{"formula": "TiO2(B)", "case": "[100] axis strained uniaxially by -1%", "xc": "DFT-PBEsol", "volume per atom [A^3/atom]": 11.8, "measured": "unstrained TiO2 (P42/mnm): volume 10.41 Å³/atom (diffraction)"}
{"formula": "SnAsS3", "sg": "C2/m", "xc": "rev-vdW-DF2", "volume per atom [A^3/atom]": 24.3}
{"formula": "cubic perovskite RbCaH3", "case": "under biaxial strain of +2.4% in the (001) plane", "xc": "hybrid DFT (HSE06)", "volume per atom [A^3/atom]": 19.3, "measured": "unstrained RbCaH3 (Pm-3m): volume 18.80 Å³/atom (diffraction)"}
{"formula": "Bi2SO6", "sg": "Cmce", "xc": "hybrid DFT (HSE06)", "reflectivity at 589 nm [%]": 19.70, "optical constant n at 589 nm": 2.596, "imaginary part of the refractive index at 589 nm": 0.000, "optical constant n at 193 nm": 2.943, "imaginary part of the refractive index at 193 nm": 1.187}
{"formula": "CuAlF6", "sg": "P-3", "case": "-1.6% biaxial strain in the (0001) plane", "xc": "DFT-PBEsol", "remark": "doubtful", "cell parameter a [Å]": 4.816, "c-axis length [Å]": 13.00, "volumetric mass density [g/cm3]": 3.903, "⟨d_NN⟩ [Å]": 1.847, "distance from copper to the closest atom in its first coordination shell [Å]": 1.890, "distance from copper to the furthest atom in its first coordination sphere [Å]": 1.907}
{"formula": "GaAlSb2", "sg": "No. 156", "xc": "DFT (r2SCAN)", "volume per atom [A^3/atom]": 29.1}
{"formula": "HfCo2Sn", "sg": "No. 131", "case": "ferromagnetic order", "xc": "DFT-PBEsol", "cell parameter a [Å]": 6.181, "c-axis length [Å]": 6.220, "volumetric mass density [g/cm3]": 11.60, "⟨d_NN⟩ [Å]": 2.666, "measured": "HfCo2Sn (AlCu2Mn type, Fm-3m): density 11.56 g/cm³ (X-ray density)"}
{"formula": "BaAgLiSe2", "sg": "No. 67", "xc": "DFT-PBEsol", "volume per atom [A^3/atom]": 23.9}
{"formula": "Ta6O", "sg": "No. 12", "case": "at p = 6 GPa", "xc": "hybrid DFT (HSE06)", "volume per atom [A^3/atom]": 15.9}
{"formula": "Fe3Pt", "sg": "No. 71", "xc": "revTPSS", "volume per atom [A^3/atom]": 12.5, "measured": "Fe3Pt (Pm-3m): volume 14.49 Å³/atom (diffraction)"}
{"formula": "CrRh5", "sg": "No. 123", "case": "[100] axis strained uniaxially by -2.4%", "xc": "r2SCAN+rVV10", "calculated E_g [eV]": 0.00}
{"formula": "MnCo2Zn3", "sg": "Cmmm", "case": "+1% biaxial strain in the (001) plane", "xc": "PBEsol+DMFT", "calculated E_g [eV]": 0.00}
{"formula": "CdPtSi", "sg": "No. 62", "xc": "TM", "DOS within ~0.4 eV of E_F [states/eV per atom]": 0.307}
{"formula": "Zr5TaGe4", "sg": "No. 83", "case": "under biaxial strain of -1% in the (001) plane", "xc": "DFT (r2SCAN)", "volume per atom [A^3/atom]": 18.7}
{"formula": "HgCdSeTe", "sg": "No. 160", "xc": "PBEsol0", "calculated E_g [eV]": 0.64}
{"formula": "Pd4ZnAg2", "sg": "No. 71", "xc": "hybrid DFT (HSE06)", "volume per atom [A^3/atom]": 15.6}
{"formula": "MgScAlHfO6", "sg": "R3", "xc": "BLYP", "m_e* [m0]": 1.98}
{"formula": "Ru2SiGe", "sg": "No. 156", "xc": "DFT (r2SCAN)", "volume per atom [A^3/atom]": 13.0}
{"formula": "Ge4SnS4Te", "sg": "No. 160", "xc": "MACE-MPA-0 (machine-learned potential)", "remark": "doubtful: it relaxed to a cell whose proportions differ from the given one's by over 8%", "modulus of rigidity (Hill average) [GPa]": 15.46, "E_Hill [GPa]": 40.65, "C11 [GPa]": 78.49, "C12 [GPa]": 29.78, "C13 [GPa]": 28.46, "C33 [GPa]": 33.51}
{"formula": "Ge7C", "sg": "No. 6", "xc": "hybrid DFT (HSE06)", "DOS within ~0.2 eV of E_F [states/eV per atom]": 0.046}
{"formula": "W3MoO12", "sg": "Pmm2", "case": "at 4 GPa", "xc": "DFT (r2SCAN)", "calculated E_g [eV]": 0.69}
{"formula": "Pt4SiGe3", "sg": "No. 6", "case": "under biaxial strain of -1% in the (100) plane", "xc": "DFT-PBEsol", "volume per atom [A^3/atom]": 15.7}
{"formula": "TiCo", "sg": "No. 221", "case": "under biaxial strain of -1% in the (110) plane", "xc": "rev-vdW-DF2", "DOS within ~0.2 eV of E_F [states/eV per atom]": 1.227, "mean Fermi velocity ⟨v_F⟩ [10⁵ m/s]": 3.191, "spin polarization near E_F [%]": 4.60, "highest spin moment of any atom [μB]": 0.624}
{"formula": "Pt2PdSe6", "sg": "No. 162", "xc": "HSE06+D3(BJ)", "volume per atom [A^3/atom]": 18.9}